Simulation summary

Compound & Symmetry & System & Theory & Result & measured \\
\hline
rock-salt lutetium nitride & - & on the r2SCAN structure & PBE0 & calculated least direct gap 2.22 eV & smallest direct gap = 1.6 eV (optical interband edge) \\
Ca$_3$Fe$_2$Si$_3$O$_{12}$ garnet & - & - & GGA-PBEsol & spin moment of Fe 3.81 μB & - \\
γ-TiAl & P4/mmm & - & LAK & isotropic shear modulus 81.8 GPa; isotropic Young's modulus 199 GPa; isotropic Poisson's ratio 0.216; elastic constant C11 235 GPa; elastic constant C12 40.2 GPa; elastic constant C13 75.9 GPa & TiAl (γ, P4/mmm): shear modulus = 75.7 GPa (298 K), Young's modulus = 175 GPa, Poisson's ratio = 0.238 \\
ilmenite iron(II) titanate & - & - & LAK & formation energy -2.60 eV per atom & formation enthalpy = -1235.5 kJ/mol (298 K) \\
cubic Laves phase HfV$_2$ & - & - & r²SCAN+D3 & spin moment of V 1.31 μB & - \\
spinel CdCr2S4 & Fd-3m & - & GGA-PBE & lattice constant a 10.309 Å & a = 10.217 Å (diffraction) \\
stannite-type copper cadmium tin selenide & - & - & vdW-DF3-opt2 & lattice constant a 5.866 Å; lattice constant c 11.508 Å & a = 5.832 Å (tetragonal) \\
NaCl-type cesium hydride & - & - & GGA-PBE & formation energy -0.16 eV per atom & formation enthalpy = -12 kcal/mol (298 K) \\
beta-triniobium octabromide & - & - & GGA-PBE & volume 29.4 Å³ per atom & volume = 25.64 Å³/atom (diffraction) \\
tetragonal zirconium trialuminide & - & - & GGA-PBE & volume 17.5 Å³ per atom & volume = 17.26 Å³/atom (diffraction) \\
B2 MgAg & Pm$\bar{3}$m, #221 & - & HSEsol & isotropic shear modulus 32.1 GPa; isotropic Young's modulus 83.6 GPa; isotropic Poisson's ratio 0.302; elastic constant C11 88.9 GPa; elastic constant C12 61.0 GPa; elastic constant C13 61.0 GPa & C11 = 85 GPa, C12 = 56 GPa (B2, single crystal, 298 K) \\
half-Heusler MnNiSb & F-43m & - & r²SCAN+rVV10 & lattice constant a 5.865 Å & a = 5.915 Å (MgAgAs type) \\